1. rhombohedral ordered GaP0.875As0.125 in No. 146: DFT (PBE) (remark: doubtful: the gap is so narrow that the bands may be crossed or inverted) calculated minimum direct energy gap 0.117 eV
2. orthorhombic FeNaSe2 in No. 20: HSEsol calculated minimum direct energy gap 1.794 eV, largest local magnetic moment (spin contribution) 3.611 μB
3. Y3AlO6 in Cm, +2.4% biaxial strain in the (001) plane, other dimensions held: HSE06@PBE calculated minimum direct energy gap 5.350 eV
4. orthorhombic CdMg2O4Zn in No. 38, ε_biax = -2.4% in the (001) plane: DFT (PBEsol) calculated minimum direct energy gap 1.473 eV
5. hexagonal CuK5Se3 in No. 189, keeping the K5NaSe3 lattice: MS2 calculated minimum direct energy gap 0.800 eV
6. hexagonal AsBaLi in No. 187, ε_biax = -2.4% in the (0001) plane: GW (G₀W₀@PBEsol) calculated minimum direct energy gap 1.061 eV
7. w-BN in No. 186, ε_biax = +3% in the (0001) plane: HSEsol calculated minimum direct energy gap 9.281 eV [expt.: BN (hexagonal (h-BN), P63/mmc): smallest direct gap = 6.45 eV (film, doped, 300 K, photocurrent excitation spectroscopy)]
8. SiO2 in P3121, at 9 GPa: DFT (PBEsol) calculated minimum direct energy gap 6.313 eV [expt.: SiO2 (P42/mnm) at ambient pressure: optical gap = 8.75 eV (single crystal, 290 K, optical absorption threshold)]
9. trigonal AlLaO3 in No. 156: GW (G₀W₀@PBE) calculated minimum direct energy gap 3.861 eV [expt.: AlLaO3 (perovskite, R-3c): band gap = 5.6 eV]
10. rhombohedral Al2As5In5P2 in No. 160, +1% axial strain in the [0001] direction: DFT (r2SCAN) calculated minimum direct energy gap 0.653 eV
11. trigonal ordered Ga0.75Al0.25N in No. 156: DFT (r2SCAN) calculated minimum direct energy gap 2.766 eV [expt.: Ga0.75Al0.25N (alloy, P63mc): band gap = 3.95 eV (film, 106 nm, 300 K, spectroscopic ellipsometry)]
12. orthorhombic O4TaY in No. 65, keeping the ScTaO4 lattice: r2SCAN0 calculated minimum direct energy gap 5.561 eV [expt.: unstrained O4TaY (C2/c): band gap = 5.0 eV (transmittance)]